thenardite (Na2SO4); DFT-r2SCAN; static dielectric constant: 5.3; vs observed: static permittivity = 7.9 (298 K)
Au2Sc [I4/mmm]; LAK; lattice constant a: 3.599 Å; lattice constant c: 8.961 Å; vs observed: a = 3.508, c = 8.725 Å (MoSi2 type)
B1 HfN; DFT (LDA); elastic constant C33: 677 GPa; elastic constant C44: 126 GPa; elastic constant C66: 126 GPa; vs observed: C44 = 150 GPa (295 K, neutron scattering)
trigonal Se [P3221]; DFT-PBE; volume: 29.9 Å³ per atom; vs observed: volume = 26.10 Å³/atom (diffraction)
CuDyGe [P63mc]; r²SCAN+D3; formation energy: -0.78 eV per atom
B1 KH; HSE06+D3; volume: 20.9 Å³ per atom; vs observed: volume = 23.15 Å³/atom (diffraction)
gray As [R-3m]; vdW-DF-cx, Reuss's bound, as under hydrostatic pressure; bulk modulus: 48 GPa; vs observed: bulk modulus = 41.2 GPa (single crystal, single-crystal X-ray diffraction in helium at room temperature)
CuCa2O3 [Immm]; PBE0; calculated least direct gap: 4.47 eV